First-principles data

[sX-LDA] CaTaNO2 in I4/mcm: volume = 11.6 Å3/atom
[PET-OMat-S (machine-learned potential)] Ta2O5 (tantalum pentoxide) in C2/m, uniaxial strain ∥ [001]: +0.8%: volume = 18.7 Å3/atom; vs expt.: unstrained Ta2O5 (Pmmm): volume 12.73 Å³/atom (diffraction)
[LDA] HfPdAuAl in F-43m: volume = 16.4 Å3/atom
[r2SCAN+D3(BJ)-ATM] C16H4Cl4N4 in P-1: volume = 12.7 Å3/atom; vs expt.: volume 12.89 Å³/atom (296 K, diffraction)
[LDA] MnFeHfSn2 in I-4m2: volume = 17.5 Å3/atom
[HSE06] RaMgSbH in P3m1: volume = 27.1 Å3/atom
[HSE06+D3(BJ)] Hf2PtS6 in P-3m1: volume = 19.8 Å3/atom
[r²SCAN] Zr5Tl in Cmmm, under biaxial strain of +2.4% in the (010) plane: volume = 23.2 Å3/atom
[HSE06] MgCu2SiS4 in Pmn21, under biaxial strain of -1% in the (001) plane: volume = 18.7 Å3/atom; vs expt.: unstrained MgCu2SiS4 (Pmn21): volume 18.83 Å³/atom (293 K, diffraction)
[r²SCAN] MnAl2PbO6 in R3 (remark: not the ground state): volume = 10.3 Å3/atom
[PBEsol] rhombohedral Lu6MoO12 in R-3, -3% uniaxial strain along [0001]: volume = 12.5 Å3/atom
[PET-OMat-S (machine-learned potential)] NaFeBi2O6 in R3: volume = 14.1 Å3/atom
[r2SCAN+rVV10] Li2Ba7Sn2P12O40 in P-1: volume = 14.2 Å3/atom
[HISS] Ba3EuTi4O10 in I4/mmm: volume = 13.9 Å3/atom
[r²SCAN] RuAl2 in I4/mmm, under biaxial strain of +1.5% in the (100) plane: volume = 14.0 Å3/atom
[PBEsol] TiNb2CoCu6 in P4mm: volume = 13.0 Å3/atom
[r2SCAN+D3(BJ)] C5H13Cl3N2Zn in P21, under an applied pressure of 8 GPa: volume = 8.4 Å3/atom; vs expt.: C5H13Cl3N2Zn (P21) at ambient pressure: volume 11.21 Å³/atom (293 K, diffraction)
[HSE06] NaScTe2 in R-3m: volume = 28.9 Å3/atom
[SevenNet-0 (machine-learned potential)] Pt7Pb in Fm-3m, under biaxial strain of +2% in the (110) plane: volume = 16.8 Å3/atom
[MACE-MPA-0 (machine-learned potential)] V8CrRe in C2/m: volume = 13.4 Å3/atom
[PBEsol] CaZnOTe in P63mc: volume = 20.9 Å3/atom
[PBEsol] Cd5HgSe4Te2 in P3m1: volume = 30.3 Å3/atom
[HSE06] MgCdSe2 in Amm2, under biaxial strain of -0.5% in the (100) plane: volume = 29.0 Å3/atom
[HSE06+D3] C4Br4S3 in P-1, under biaxial strain of +1.5% in the (010) plane: volume = 25.5 Å3/atom
[PBEsol] Fe3Sn2 in R-3m, under an applied pressure of 3 GPa: volume = 15.1 Å3/atom
[PET-OMat-S (machine-learned potential)] YNi2Ga in P63/mmc: volume = 16.4 Å3/atom
[SevenNet-0 (machine-learned potential)] Tl2AlF6 in C2/m (remark: doubtful: it relaxed to a cell whose proportions differ from the given one's by over 8%): volume = 16.7 Å3/atom
[PET-MAD-S 1.6 (machine-learned potential)] ZnHg4Se2Te3 in Cm: volume = 31.5 Å3/atom
[PET-OMat-S (machine-learned potential)] Mo3NbCN3 in Amm2: volume = 10.4 Å3/atom
[r2SCAN-L] CsTlTaCl6 in P3m1, under biaxial strain of +1.5% in the (0001) plane: volume = 29.0 Å3/atom
[vdW-DF2] OCl2 in I41/amd, at 0.5 GPa: volume = 21.4 Å3/atom
[HSE12] Mn2CoGe in P4/mmm, under biaxial strain of +1.5% in the (001) plane (remark: doubtful: it relaxed to a cell whose proportions differ from the given one's by over 8%): volume = 15.5 Å3/atom